First-principles data

formula & space group & system & lab value & theory & result \\
\hline
lithium niobate-type MgTiO$_3$ & - & - & MgTiO3 (R-3): formation enthalpy = -1570 kJ/mol, or -3.26 eV/atom (298 K, Kubaschewski's thermochemical tables) & r2SCAN meta-GGA & formation enthalpy -3.22 eV per atom \\
Y$_2$Hf$_2$O$_7$ pyrochlore & - & - & - & r2SCAN+rVV10 & compression modulus 186 GPa \\
hcp Ti & - & dilute Sc solute & - & r2SCAN meta-GGA & heat of solution of scandium on the titanium sublattice 0.30 eV; ΔH$_{sol}$(Sc on Ti site) at saturation 0.30 eV; relaxation volume of Sc on the Ti site 5.6 Å3 \\
K4V2O7 & C2/m & - & - & HSE06 hybrid DFT & calculated VBM–CBM gap 5.07 eV \\